DFT results

crystal, symmetry, system, experiment, theory, result
WTiSe4, "P-6m2, #187", -, -, LDA, electronic density of states near the Fermi level (within about 0.2 eV) 0.271 states/eV per atom
EuCuAl4, Cmcm, -, -, PBE+U, largest single-site spin moment (m_max) 6.690 Bohr magnetons
beta-GaSe, P63/mmc, -, volume = 24.24 Å³/atom (diffraction), PBE+D3(BJ), atomic volume 24.7 Å³ per atom
Ag5FCl4, "I4/mmm, #139", "(100) biaxial strain, ε = +1%", -, PET-OMAD-S (machine-learned potential), strain energy 0.599 meV per atom; mean in-plane stress σ∥ (positive = tensile) 0.480 GPa
Hf2Ti2CN3, "Cm, #8", "(001) biaxial strain, ε = +1.6%", -, revTPSS, theoretical band gap 0.00 eV
SrIn2Se4, Cccm, -, -, r2SCAN, theoretical smallest valence-to-conduction band gap at the same k-point 2.304 eV
rocksalt tin arsenide, "Fm-3m, #225", -, -, PBEsol, atomic volume 23.3 Å³ per atom
PdNi3, "R-3m, #166", -, -, MACE-MPA-0 (machine-learned potential), Voigt–Reuss–Hill shear modulus 86.30 GPa; Young's modulus (Voigt–Reuss–Hill average) 226.5 GPa; elastic tensor component C11 335.0 GPa; elastic tensor component C12 148.7 GPa; elastic tensor component C13 121.9 GPa; elastic tensor component C33 352.2 GPa
NiAs-type iron telluride, -, initially P63/mmc, volume = 17.67 Å³/atom (diffraction), SevenNet-0 (machine-learned potential), atomic volume 18.3 Å³ per atom
InGa2P2As, "Imm2, #44", -, -, HSE06@PBE, theoretical smallest valence-to-conduction band gap at the same k-point 1.162 eV
Si (silicon), "Ia-3, #206", -, volume = 18.26 Å³/atom (diffraction), r2SCAN, atomic volume 18.4 Å³ per atom
β-tin monosulfide, -, under uniaxial strain of -2.4% in the [001] direction, "unstrained SnS (orthorhombic, Pnma): band gap = 1.08 eV (single crystal, 300 K, indirect, optical absorption)", mBJ, theoretical band gap 0.37 eV
MgZnSe2, P3m1, -, -, SevenNet-l3i5 (machine-learned potential), atomic volume 25.4 Å³ per atom
Nb2WMoS6Se2, -, sheet, -, LDA, E_vac − EF 6.07 eV
SnS2 (tin disulfide), "Fd-3m, #227", -, "SnS2 (berndtite, P-3m1): bulk modulus = 29 GPa (single crystal, isothermal, linear P-V fit to 5 GPa, static compression)", PBE+D3, bulk elastic modulus 41 GPa
CaCl2 (calcium chloride), -, "nanosheet, biaxial strain ε∥ = +1.2%", -, HSE06, theoretical band gap 7.30 eV